Calculated properties

With AM05, we obtain for tetragonal HfSiC2 (#115) a formation energy of 0.04 eV/atom. Calculations on antifluorite Na2S with PET-OMAD-S (machine-learned potential) yield a shear modulus (Hill average) of 15.95 GPa, a Young's modulus (Hill average) of 40.27 GPa, an elastic constant C11 of 50.78 GPa, an elastic constant C12 of 16.93 GPa, an elastic constant C44 of 15.34 GPa and a Poisson's ratio (Hill average) of 0.262. Measurements on it find a C11 of 81.4 GPa (antifluorite), a C12 of 33.4 GPa (antifluorite) and a C44 of 21.3 GPa (antifluorite). With GW (G0W0 from PBE), we obtain for YSeH (P-6m2) (+1.6% uniaxial strain along [11-20]) a calculated smallest direct gap of 2.869 eV. With PET-OMAD-S (machine-learned potential), we obtain for tetragonal TiSiC (#119) a formation energy of -0.08 eV/atom. Calculations on cubic YTl (#221) (same cell size and shape as MgTl) with PET-OMAD-S (machine-learned potential) yield a shear modulus (Hill average) of 18.51 GPa, a Young's modulus (Hill average) of 52.03 GPa, an elastic constant C11 of 92.47 GPa, an elastic constant C12 of 91.58 GPa, an elastic constant C44 of 59.56 GPa and a Poisson's ratio (Hill average) of 0.406. Calculations on cubic K (#229) with PET-OMAD-S (machine-learned potential) yield an elastic constant C11 of 1.21 GPa, an elastic constant C12 of 6.14 GPa and an elastic constant C44 of 3.10 GPa. Measurements on it find a C11 of 3.7 GPa (300 K), a C12 of 3.1 GPa (bcc, 298 K) and a C44 of 1.88 GPa (single crystal, 298 K, adiabatic). With DFT (PBE), we obtain for VSb2 (I4/mcm) (on the lattice of TiSb2) a magnetic moment of 0.08 μB/atom. With DFT (PBEsol), we obtain for cubic NaPF6 (#225) a volume of 15.1 Å³/atom. Experimentally, it has a volume of 13.79 Å³/atom (diffraction). Calculations on cubic V (#229) with DFT (PBE) yield a density of states within about 0.4 eV of the Fermi level of 1.564 states/eV per atom. Calculations on monoclinic ordered Mg3Sb1.5As0.5 (#8) with DFT-LDA (remark: doubtful: the gap is so narrow that the bands may be inverted) yield a hole mass (harmonic mean over directions) of 0.158 m_e. With MACE-MPA-0 (machine-learned potential), we obtain for AgScS2 (R-3m) a formation energy of -1.18 eV/atom. With DFT (PBE), we obtain for wurtzite MgSe a calculated smallest direct gap of 2.548 eV. When MgSe (zincblende, F-43m) is measured, the band gap is 4.0 eV. With PET-OMAD-S (machine-learned potential), we obtain for ilmenite-type MgGeO3 (#148) a bulk modulus of 174 GPa. In experiments on it, the bulk modulus is 180 GPa (single crystal, high-pressure single-crystal X-ray diffraction). With DFT (PBEsol), we obtain for NaI (Fm-3m) a lattice constant a of 6.408 Å, a density of 3.783 g/cm³, a mean distance to the nearest neighbour of 3.204 Å and a mean distance from Na to its 6 nearest neighbours of 3.204 Å. Experimentally, NaI (Fm-3m) has a = 6.46 Å (300 K) and a density of 3.667 g/cm³ (NaCl type, 293 K, X-ray). Calculations on tetragonal ordered Si0.5Ge0.25Sn0.25 (#115) ((001) in-plane biaxial strain of +2%) with DFT (PBEsol) yield a lattice constant a of 4.156 Å, a lattice constant c of 5.691 Å, a density of 4.181 g/cm³, a mean distance to the nearest neighbour of 2.490 Å, a shortest distance from Ge to its first shell of neighbours of 2.460 Å and a longest distance from Ge to its first shell of neighbours of 2.460 Å. Calculations on tetragonal RuCoGa2 (#123) with PET-OMAD-S (machine-learned potential) yield a volume of 12.5 Å³/atom.